We ran MACE-MPA-0 (machine-learned potential) on trigonal PbTaAsO6 (space group #149) and found that its volume is 14 Å³/atom.
When orthorhombic SiGeO4 (space group #18) is calculated with rigid-ion Morse (force field), the volume is 9 Å³/atom.
When monoclinic Pd3Ni (space group #15) is calculated with PET-OMat-S (machine-learned potential), the volume is 14 Å³/atom.
We ran DFT (r2SCAN) on trigonal Hg2SSe (space group #156) and found that its volume is 28 Å³/atom.
We ran DFT (PBEsol) on hexagonal Ni4GeSn (space group #187) (at 7.5 GPa) and found that its volume is 12 Å³/atom.
When orthorhombic KNaMnF4 (space group #38) is calculated with DFT (PBEsol), the volume is 15 Å³/atom.
When gaspéite (nickel(II) carbonate) is calculated with DFT (r2SCAN), the volume is 9 Å³/atom. When it is measured, the volume is 8.98 Å³/atom (diffraction).
When willemite-II trisilicon tetranitride is calculated with PBE+D3(BJ), the volume is 10 Å³/atom. In experiments on Si3N4 (P63/m), the volume is 10.39 Å³/atom (200 K, diffraction).